- orthorhombic V₂Nb₃CN₄ (Amm2, orthorhombic), +1.5% biaxial strain in the (010) plane: r2SCAN meta-GGA unit-cell parameter a 2.833 Å, b 2.875 Å, unit-cell edge length c 25.32 Å, mass per unit volume 7.227 g/cm3, nearest-neighbor distance averaged over all atoms 2.177 Å, shortest Nb–X distance (X in the first shell) 2.195 Å
- triclinic AlGa₄AsPSb₃ (P1, triclinic): DFT (PBE) unit-cell parameter a 7.302 Å, b 8.460 Å, unit-cell edge length c 9.445 Å, mass per unit volume 4.845 g/cm3, nearest-neighbor distance averaged over all atoms 2.533 Å
- wurtzite CdTe (P63mc), -1% biaxial strain in the (0001) plane: DFT (PBE) unit-cell parameter a 4.629 Å, unit-cell edge length c 7.722 Å, mass per unit volume 5.563 g/cm3, nearest-neighbor distance averaged over all atoms 2.852 Å, shortest Te–X distance (X in the first shell) 2.852 Å, longest Te bond length in the first coordination shell 2.866 Å; vs measured: unstrained CdTe (hexagonal, P63mc): a = 4.57, c = 7.47 Å; unstrained CdTe (wurtzite, P63mc): density = 5.9 g/cm³ (300 K)
- SnS2 (I4/m), +1.5% uniaxial strain along [001]: DFT (PBEsol) unit-cell parameter a 13.01 Å, unit-cell edge length c 3.772 Å, mass per unit volume 3.803 g/cm3, nearest-neighbor distance averaged over all atoms 2.543 Å, shortest S–X distance (X in the first shell) 2.527 Å, longest S bond length in the first coordination shell 2.597 Å; vs measured: unstrained SnS2 (P-3m1): density = 4.5 g/cm³ (288 to 298 K)
- tetragonal Al₃Co₃Ti₂ (P4̄m2, tetragonal), -1.5% biaxial strain in the (001) plane: DFT (PBE) unit-cell parameter a 3.638 Å, unit-cell edge length c 7.941 Å, mass per unit volume 5.584 g/cm3, nearest-neighbor distance averaged over all atoms 2.574 Å, shortest Ti–X distance (X in the first shell) 2.573 Å, longest Ti bond length in the first coordination shell 2.748 Å
- monoclinic Pb₈SeTe₇ (C2/m, monoclinic), -1.6% uniaxial strain along [010]: DFT (PBE) unit-cell parameter a 30.42 Å, b 4.540 Å, unit-cell edge length c 8.020 Å, mass per unit volume 7.910 g/cm3, nearest-neighbor distance averaged over all atoms 3.227 Å, shortest Pb–X distance (X in the first shell) 3.148 Å
- 1T-HfSe2 (P-3m1), -3% biaxial strain in the (0001) plane: PBE+D3(BJ) unit-cell parameter a 3.604 Å, unit-cell edge length c 6.135 Å, mass per unit volume 8.094 g/cm3, nearest-neighbor distance averaged over all atoms 2.649 Å, shortest Hf–X distance (X in the first shell) 2.649 Å, longest Hf bond length in the first coordination shell 2.649 Å; vs measured: unstrained HfSe2 (P-3m1): density = 7.46 g/cm³; unstrained HfSe2 (hexagonal, P-3m1): a = 3.75 Å
- tetragonal Ti₂ZrHfO₈ (I4̄, tetragonal), +0.5% biaxial strain in the (001) plane: DFT (PBE) unit-cell parameter a 5.009 Å, unit-cell edge length c 10.49 Å, mass per unit volume 6.226 g/cm3, nearest-neighbor distance averaged over all atoms 1.911 Å, shortest Hf–X distance (X in the first shell) 2.149 Å, longest Hf bond length in the first coordination shell 2.265 Å
- tetragonal GeHf₅N₈ (I4̄, tetragonal), +1% biaxial strain in the (001) plane: DFT (PBE) unit-cell parameter a 7.565 Å, unit-cell edge length c 6.624 Å, mass per unit volume 9.437 g/cm3, nearest-neighbor distance averaged over all atoms 1.984 Å, shortest N–X distance (X in the first shell) 1.915 Å, longest N bond length in the first coordination shell 2.260 Å
- CoCuAl (Pm), at 5 GPa: DFT (PBE) unit-cell parameter a 4.707 Å, b 4.852 Å, unit-cell edge length c 6.352 Å, mass per unit volume 6.915 g/cm3, nearest-neighbor distance averaged over all atoms 2.375 Å, shortest Al–X distance (X in the first shell) 2.321 Å
- RuRh (C2), at 8 GPa: r2SCAN meta-GGA unit-cell parameter a 8.058 Å, b 4.652 Å, unit-cell edge length c 5.032 Å, mass per unit volume 12.72 g/cm3, nearest-neighbor distance averaged over all atoms 2.628 Å, shortest Ru–X distance (X in the first shell) 2.625 Å
- monoclinic InSc₂YN₄ (P2/m, monoclinic): DFT (PBEsol) unit-cell parameter a 5.623 Å, b 3.275 Å, unit-cell edge length c 5.692 Å, mass per unit volume 5.890 g/cm3, nearest-neighbor distance averaged over all atoms 2.274 Å, interaxial angle β in the conventional cell 109.9 degrees
- WMoS2Se2 (Cm), -0.8% uniaxial strain along [010]: PBE+D3(BJ) unit-cell parameter a 12.64 Å, b 3.191 Å, unit-cell edge length c 5.582 Å, mass per unit volume 7.503 g/cm3, nearest-neighbor distance averaged over all atoms 2.444 Å, shortest S–X distance (X in the first shell) 2.406 Å
- B1 lanthanum monotelluride: r2SCAN meta-GGA unit-cell parameter a 6.491 Å, mass per unit volume 6.471 g/cm3, nearest-neighbor distance averaged over all atoms 3.246 Å, shortest Te–X distance (X in the first shell) 3.246 Å, longest Te bond length in the first coordination shell 3.246 Å; vs measured: a = 6.445 Å (X-ray diffraction), density = 6.68 g/cm³ (cubic, theoretical density)
- rhombohedral Al₅ScN₆ (R3, rhombohedral), +2% biaxial strain in the (11-20) plane: DFT-LDA unit-cell parameter a 5.564 Å, unit-cell edge length c 15.08 Å, mass per unit volume 3.312 g/cm3, nearest-neighbor distance averaged over all atoms 1.904 Å, shortest N–X distance (X in the first shell) 1.867 Å, longest N bond length in the first coordination shell 2.075 Å
- Pb2SSe (R-3m), at 1 GPa: DFT (PBEsol) unit-cell parameter a 4.217 Å, unit-cell edge length c 20.65 Å, mass per unit volume 8.229 g/cm3, nearest-neighbor distance averaged over all atoms 2.962 Å, shortest Se–X distance (X in the first shell) 3.021 Å, longest Se bond length in the first coordination shell 3.021 Å
- monoclinic SnGeSb₄Te₈ (Cm, monoclinic), +1% uniaxial strain along [001]: DFT (PBE) unit-cell parameter a 13.83 Å, b 6.151 Å, unit-cell edge length c 12.57 Å, mass per unit volume 5.789 g/cm3, nearest-neighbor distance averaged over all atoms 2.876 Å, shortest Sn–X distance (X in the first shell) 2.910 Å
- TiNbGe2Si2 (C2), +0.8% biaxial strain in the (100) plane: DFT (PBE) unit-cell parameter a 4.929 Å, b 8.604 Å, unit-cell edge length c 5.067 Å, mass per unit volume 6.085 g/cm3, nearest-neighbor distance averaged over all atoms 2.608 Å, shortest Ge–X distance (X in the first shell) 2.600 Å
- CoPtNi2Si4 (Pm): DFT (PBE) unit-cell parameter a 5.240 Å, b 3.379 Å, unit-cell edge length c 5.831 Å, mass per unit volume 7.780 g/cm3, nearest-neighbor distance averaged over all atoms 2.314 Å, interaxial angle β in the conventional cell 90.15 degrees
- ReMoN2O2 (Pc), at 2 GPa: DFT (PBE) unit-cell parameter a 4.998 Å, b 4.778 Å, unit-cell edge length c 5.223 Å, mass per unit volume 9.394 g/cm3, nearest-neighbor distance averaged over all atoms 2.014 Å, shortest Mo–X distance (X in the first shell) 2.018 Å
- orthorhombic Al₃Pd₅ (Pbam, orthorhombic), -1.5% biaxial strain in the (010) plane: DFT (PBEsol) unit-cell parameter a 5.277 Å, b 10.64 Å, unit-cell edge length c 3.956 Å, mass per unit volume 9.163 g/cm3, nearest-neighbor distance averaged over all atoms 2.541 Å, shortest Pd–X distance (X in the first shell) 2.493 Å; vs measured: Al3Pd5 (Pbam): a = 5.35, b = 10.41, c = 4.03 Å (diffraction, on the paper's own axes); unstrained Al3Pd5 (Pbam): density = 9.073 g/cm³ (X-ray)
- orthorhombic MnCsPO₄ (Pnma, orthorhombic): PBE+U unit-cell parameter a 9.179 Å, b 5.663 Å, unit-cell edge length c 10.17 Å
- hexagonal FeBC (P6₃mc, hexagonal), +1% biaxial strain in the (11-20) plane: DFT (PBE) unit-cell parameter a 2.741 Å, unit-cell edge length c 7.561 Å, mass per unit volume 5.345 g/cm3, nearest-neighbor distance averaged over all atoms 1.750 Å, shortest Fe–X distance (X in the first shell) 2.032 Å, longest Fe bond length in the first coordination shell 2.375 Å
- trigonal V₂NbTa₃N₆ (P321, trigonal), +0.8% biaxial strain in the (0001) plane: DFT (PBEsol) unit-cell parameter a 5.142 Å, unit-cell edge length c 5.594 Å, mass per unit volume 10.65 g/cm3, nearest-neighbor distance averaged over all atoms 2.056 Å, shortest V–X distance (X in the first shell) 2.104 Å, longest V bond length in the first coordination shell 2.115 Å